1. In₃GaAl₂As₆ [Cm], +1.2% isotropic strain within the (001) plane: r2SCAN meta-GGA calculated smallest valence-to-conduction band gap at the same k-point 0.785 eV
2. Sr₂Ni₂As₂N [C2/m]: PBEsol+DMFT calculated electronic band gap 0.0 eV
3. C₃H₉Br₂ITe [C2/c]: r2SCAN meta-GGA calculated electronic band gap 2.4 eV
4. Ta2Ni5Pd5 [Pmmm], -1% uniaxial strain along [010]: GGA-PBEsol average DOS within approximately ±0.4 eV of the Fermi level 0.774 states/eV per atom, strain-induced change in total energy 0.750 meV/atom, longitudinal stress in uniaxial tension (+) or compression (−) -1.817 GPa
5. DyCoAl2 [Cmcm]: PBEsol+SOC total magnetic moment per atom 1.2 Bohr magnetons per atom
6. Mn3Pt2Fe3 [R-3m]: r2SCAN meta-GGA (remark: not the ground state) volumetric mass density 10.76 g/cm^3, avg. NN distance r_NN 2.565 Å, length of lattice vector a 4.290 Å, cell length c 20.98 Å, average distance from the Mn site to the atoms in its nearest-neighbour shell 2.783 Å
7. Fe₂VCSn [P4/mmm]: GGA-PBEsol (remark: not the ground state) speed of sound (shear waves, polycrystal) 3.482 km s⁻¹, θ_D from the mean sound velocity 505.5 K
8. In₄Ga₂Se₅S [P3m1]: HSE06+D3 calculated smallest valence-to-conduction band gap at the same k-point 1.351 eV
9. MoCo₄Pt [F-43m], +3% isotropic strain within the (001) plane: EAM (force field) volume per atom 13 A^3/atom
10. VWS3Se [P3m1]: MS-PBEl total magnetic moment per atom 0.2 Bohr magnetons per atom
11. Hg3Zn3S2Se4 [P3m1]: GGA-PBEsol Hill-averaged shear modulus G_H 19.43 GPa, aggregate Young's modulus Y (VRH) 52.58 GPa, second-order elastic constant C11 83.19 GPa, second-order elastic constant C12 46.94 GPa, second-order elastic constant C13 41.78 GPa, second-order elastic constant C33 111.1 GPa
12. Sc4RhCo3 [P4/mmm]: SevenNet-l3i5 (machine-learned potential) ΔH_f -0.6 eV per atom
13. Li₃AuTe₂ [I4₁32]: SevenNet-0 (machine-learned potential) lowest optical phonon frequency at Γ (imaginary shown as negative) 20.53 cm^-1
14. RuPd₄Zn₅ [P4/mmm]: PET-MAD-S 1.6 (machine-learned potential) Hill-averaged shear modulus G_H 30.74 GPa, aggregate Young's modulus Y (VRH) 86.06 GPa, second-order elastic constant C11 151.1 GPa, second-order elastic constant C12 148.7 GPa, second-order elastic constant C13 129.0 GPa, second-order elastic constant C33 171.1 GPa
15. CClAs [I4mm], 1.5 GPa: rVV10 (remark: doubtful) directionally averaged hole effective mass (harmonic mean) 0.941 m₀
16. MgNiPt3S5O3 [Cm]: r2SCAN meta-GGA volumetric mass density 6.657 g/cm^3, avg. NN distance r_NN 2.152 Å, length of lattice vector a 11.31 Å, unit cell dimension b 6.667 Å, cell length c 7.369 Å, β (conventional cell) 128.1 °
17. KNiRhCl₆ [P312]: HSE06 hybrid DFT maximum local spin moment 1.641 μ_B
18. Cd2InSbO6 [R3]: r2SCAN meta-GGA electron effective mass m* 0.19 m₀
19. FeGaI6 [Cm], at 2 GPa: rev-vdW-DF2 volume per atom 35 A^3/atom
20. SnZnTe₂ [P6₃mc]: vdW-DF-cx (remark: doubtful: the gap is so narrow that the bands may be inverted) directionally averaged hole effective mass (harmonic mean) 0.262 m₀
21. ZrGaZn2 [I4/mmm]: PET-OMAD-S (machine-learned potential) ΔH_f -0.3 eV per atom
22. C₁₄H₈Se₂ [P2₁/c], +2% isotropic strain within the (100) plane: r2SCAN+rVV10 (remark: doubtful) directionally averaged hole effective mass (harmonic mean) 3.051 m₀
23. YIn₅AlN₇ [R3m]: r2SCAN meta-GGA calculated electronic band gap 1.2 eV
24. MoAl₅ [R32]: HSE06 hybrid DFT volume per atom 15 A^3/atom; vs experimental value: MoAl5 (R-3c): volume = 15.47 Å³/atom (diffraction)